| crystal | space group | method | remark | formation energy [eV per atom] | observed |
|---|---|---|---|---|---|
| InGaAl2P4 | Cm | DFT (PBEsol) | - | -0.43 | - |
| TaPd3 | P6_3/mmc | DFT (PBEsol) | - | -0.49 | TaPd3 (I4/mmm): formation enthalpy -144.4 kJ/mol (direct synthesis calorimetry at 1473 K) |
| KAgO2 | C2/m | PBEsol+D3 | doubtful: it relaxed to a cell whose proportions differ from the given one's by over 8% | -0.79 | - |
| Ge3Sc2Se2Te4 | R3m | r²SCAN+rVV10 | - | -0.68 | - |
| AgAlSiS4 | I-4 | DFT-LDA | - | -0.84 | - |
| K2CuBi | Cmcm | PET-MAD-S 1.6 (machine-learned potential) | - | -0.33 | - |
| SnGeSb2Te5 | R3m | LDA+SOC | doubtful: it includes the strain energy of another functional's geometry | -0.08 | - |
| YRe2Ga2C | P4/mmm | r²SCAN+rVV10 | doubtful: it includes the strain energy of another functional's geometry | -0.34 | - |